First-principles data

* TiVSiGe in Pmmm, superlattice with 2/2 periodicity: r2SCAN mass density 5.766 g/cm³, nearest-neighbor distance averaged over all atoms 2.533 Å, a 3.496 Å, unit cell dimension b 4.425 Å, unit cell dimension c 14.86 Å, mean Si–neighbor distance (12 nearest neighbors) 2.730 Å
* WMo2 in Fmmm: rVV10 density of states N(E) averaged over approximately E<sub>F</sub> ± 0.4 eV 0.594 states/eV per atom
* Sr<sub>2</sub>Pd<sub>4</sub>As<sub>2</sub>SbP in P4mm, superlattice with 1/1 periodicity: PBE formation energy from the elements -0.76 eV/atom
* ScY<sub>2</sub>GaN<sub>4</sub> in R-3m: PBEsol hole effective mass (harmonic mean over directions) 0.548 m0
* Mn<sub>3</sub>Cu<sub>3</sub>Sn<sub>2</sub> in P-3m1, superlattice with 2/2 periodicity: PBE total magnetic moment per atom 1.05 μ_B/atom
* LaLuGeI2, sheet: PBE+D3(BJ) (remark: doubtful) EA 4.27 eV
* NbTiN<sub>2</sub> in P-3m1: PBEsol calculated band gap E<sub>g</sub> 0.00 eV
* rock-salt CaTe: LDA average electron effective mass 0.34 m0
* TaMoSe<sub>2</sub>S<sub>2</sub> in P3m1, superlattice with 4/4 periodicity: LDA density of states N(E) averaged over approximately E<sub>F</sub> ± 0.4 eV 0.365 states/eV per atom
* WMoSe2S2 in P3m1, 4 + 4 superlattice: GFN1-xTB (tight binding) average electron effective mass 0.82 m0
* α-FeSO<sub>4</sub>: PBE formation energy from the elements -1.21 eV/atom [experiment: formation enthalpy -932 kJ/mol (powder, 298.15 K, enthalpy of solution)]
* InGaSTe, two-dimensional structure, 180°-twisted bilayer, S-on-Te stacking: PBE+D3(BJ) (remark: doubtful) ionization potential 4.57 eV